Simulation summary

Compound; Symmetry; Case; Method; Remark; Result; measured
ZrCoSi(100) slab; Pnma; 9.6 Å thin film; r2SCAN+rVV10; -; D(E) averaged from about 0.2 eV below to about 0.2 eV above EF 0.587 states/eV per atom; -
Sc₃Se₂; Pnma; point defect Zr_Sc (site 2 of 3), 1-in-24 replacement; MACE-MPA-0 (machine-learned potential); -; substitutional energy 0.43 eV; -
Ir6Zn5Ge; Cmmm; neutral Ge-on-Zn antisite (site 3 of 3), 36-atom cell; PBEsol; -; D(E) averaged from about 0.4 eV below to about 0.4 eV above EF 0.356 states/eV per atom; -
Hf₆FeNi(100) slab; I4/mmm; 8.9 Å thin film; PBEsol; -; D(E) averaged from about 0.2 eV below to about 0.2 eV above EF 1.026 states/eV per atom; -
VSiO3; C2/c; -; HSE06; not the ground state; total magnetic moment per atom 0.60 μB/atom; -
germanium phosphide; -; point defect Se_P in a sheet, 1-in-24 replacement; LDA; doubtful: it includes the strain energy of another functional's geometry; substitutional energy 0.39 eV; -
Sc₂TiPt₉; P4/mmm; neutral point defect Vac_Pt (site 3 of 4), cell size N_atoms = 24; r2SCAN; -; D(E) averaged from about 0.4 eV below to about 0.4 eV above EF 0.510 states/eV per atom; -
ScNiZn₄; Pmma; point defect La_Sc, 1-in-4 replacement; N12; doubtful: it includes the strain energy of another functional's geometry; substitutional energy 0.06 eV; -
Ga₃Al₅P₅As₃; Cm; point defect Cd_Ga (site 3 of 3), 1-in-6 replacement; BLYP; doubtful: it includes the strain energy of another functional's geometry; substitutional energy 1.30 eV; -
Ti₂Rh; I4/mmm; -; BLYP; -; D(E) averaged from about 0.4 eV below to about 0.4 eV above EF 0.672 states/eV per atom; -
Pb₃CdSnS₅(11-20) slab; R3m; 8.2 Å thin film; r2SCAN; -; calculated band-gap energy 1.69 eV; -
Hf2Fe2IrRhAlIn; I212121; -; r2SCAN; -; calculated band-gap energy 0.00 eV; -
perovskite YVO₃(001) slab; Pnma; 7.8 Å thin film; HSE06; -; IP 4.45 eV; -
Ta₂NbW₃Mo₆(001) slab; Immm; 6.7 Å thin film; PET-OMat-S (machine-learned potential); -; surface energy per unit area 2.93 J/m²; -
Sr2ZnO3; Immm; neutral O vacancy (next to 2 Zn), 30-atom cell; evGW0@r2SCAN; -; calculated largest energy gap near the Fermi level 0.939 eV; -
BaYCo4P4; P4/mmm; (101) surface, 3.5 Å film; r2SCAN; doubtful; total magnetic moment per atom 0.40 μB/atom; -
Sn₄S₃Se₄Te; R3m; -; r2SCAN; -; "lattice constant a 7.767 Å; cell parameter along the c axis 18.52 Å"; -
Sn₃GeSSe₇; P3m1; neutral point defect S_Sn (site 3 of 3), 48-atom simulation cell, with respect to the elemental phases; r2SCAN+rVV10; doubtful: it includes the strain energy of another functional's geometry; E_form 2.53 eV; -
LaHCl2; R3m; sheet, 1 layer; r2SCAN+D3(BJ)-ATM+SOC; -; formation energy -2.13 eV per atom; -
Al5Se8; F-43m; (001) surface, 10.4 Å film; TM; -; WF 5.67 eV; -
Hf₅RuRh₄(110) slab; P4/mmm; 4.6 Å thin film; PBEsol; doubtful; D(E) averaged from about 0.2 eV below to about 0.2 eV above EF 0.645 states/eV per atom; -
Y₅Sb₃; P6₃/mcm; neutral point defect Vac_Y (8-fold site), Sb-rich environment, 32 atoms per supercell; HSE06; doubtful: it includes the strain energy of another functional's geometry; E_form -0.87 eV; -
ZrCuGe; P4/nmm; Ni substituting for Cu, 1 in 8; HSE06; -; substitutional energy -0.40 eV; -
NaCu₄SeS₃; P3m1; -; PET-OMat-S (machine-learned potential); -; formation energy -0.36 eV per atom; -
MgNi₂O₄; I4₁/amd; -; PBEsol; -; "D(E) averaged from about 0.4 eV below to about 0.4 eV above EF 0.505 states/eV per atom; spin polarisation in the vicinity of the Fermi level 89.50 %; highest spin moment of any atom 0.766 μB"; -
silver indium telluride; I-42d; -; r2SCAN+rVV10; -; "calculated largest energy gap near the Fermi level 0.515 eV; calculated energy of the lowest unoccupied state relative to the highest occupied state 0.515 eV"; band gap = 1.03 eV
Pb₃SnO; Pm-3m; -; optPBE-vdW; -; bulk modulus 52 GPa; -
La₂Ni₄AsPN₂; Amm2; -; BEEF-vdW; doubtful: it includes the strain energy of another functional's geometry; ΔH_mix relative to LaNi₂AsN (Cmcm) and LaNi₂PN (Cmcm) -0.233 meV per atom; -
strontium carbonate; P2₁/m; -; SevenNet-l3i5 (machine-learned potential); without LO-TO splitting; top zone-centre optical mode 1422 1/cm; SrCO3 (Pnma): highest zone-centre phonon = 1546 cm⁻¹ (298 K, Raman spectroscopy)
TaSnS₄; P2₁/m; -; rVV10; -; formation energy -0.80 eV per atom; -
In₆TaVO₈; Pmm2; -; HSE06; doubtful: the cell and its end members may not have kept one structure; ΔH_mix relative to In₃VO₄ (Imm2) and In₃TaO₄ (Imm2) 3.480 meV per atom; -
AuRhO₂; P6₃/mmc; neutral point defect Au_Rh, 32-atom simulation cell, with respect to the elemental phases; PBEsol; doubtful; E_form 3.12 eV; -